r2SCAN predicts that tetragonal Li2ZnIn2 [P4/m] has a solar absorption efficiency of a flat surface of 17 %, a plasmonic FOM (−Re ε/Im ε) at 250 nm of 2.30, a reflectivity at 250 nm of 75 %, a daylight transmittance at a film thickness of 10 nm of 18 % and a polarization contrast in reflectance at 250 nm of 4 points.
r2SCAN predicts that orthorhombic Y5In2As [Cmcm] has a magnetization M of 0.0 Bohr magnetons per atom.
r2SCAN predicts that monoclinic Zn2AlSbN4 [Pc] has a magnetization M of 0.0 Bohr magnetons per atom.
r2SCAN's bands with HSE06's correction to the gap (with spin-orbit coupling) gives double perovskite Ba2ScTaO6 (temperature: 300, carriers: electrons, doping: 19) a calculated band gap including spin-orbit coupling of 4.63 eV. In the lab, it shows a band gap of 4.66 eV (powder, diffuse reflectance).
r2SCAN predicts that orthorhombic SrSi6N8 [Imm2] has an atomic volume of 12 A^3/atom. When it is measured, the volume is 11.64 Å³/atom (diffraction).
r2SCAN gives rhombohedral Ni2H [R3m] a magnetization M of 0.0 Bohr magnetons per atom.
r2SCAN predicts that Ca2Sn5Sb [P4/mmm] has a width of the photon-energy range with indefinite permittivity of 0.00 eV, a chroma √(a*² + b*²) of 4, a CIELAB lightness of 93, an a* (+ red, − green) of -2, a CIELAB b* of 4 and a minimum ħω_p over polarizations of 5.39 eV.
r2SCAN gives Cu6P2S [Immm] a formation energy of -0.1 eV atom⁻¹.